HSE06 hybrid DFT run on UCuBi2 (P4/nmm) (remark: not the ground state) finished: magnetic moment = 0.63 μB per atom
HSE03 run on cubic BiHgSrNa (F-43m), -1.5% equibiaxial strain in (001) finished: calculated band gap = 0.50 eV
AM05 run on orthorhombic Pb3Sn2Si3 (Amm2), +0.75% equibiaxial strain in (001) (remark: doubtful: the k-mesh, or the interpolation on it, may be too coarse) finished: density of states within about 0.2 eV of the Fermi level = 0.139 states/eV per atom
DFT (PBEsol) run on Au2ZnSiSe4 (Pmn21), -2% uniaxial strain along [001] (remark: doubtful) finished: hole mass (harmonic mean over directions) = 0.586 m_e
DFT (PBEsol) run on scheelite-type VScO4 (I4_1/a), -1% equibiaxial strain in (001) finished: calculated smallest direct gap = 2.392 eV; vs measured: unstrained VScO4 (I41/amd): optical gap 3.49 eV (77 K, lowest band of the luminescence excitation spectrum)
SevenNet-l3i5 (machine-learned potential) run on ZrCo2Si3 (I4/mmm) finished: bulk modulus = 166 GPa
HSE06 hybrid DFT run on Sc2SnN3 (P-3m1) finished: calculated band gap = 0.00 eV
PET-OMat-S (machine-learned potential) run on orthorhombic ordered ZnSe0.125Te0.875 (Pmm2) finished: formation energy = -0.50 eV per atom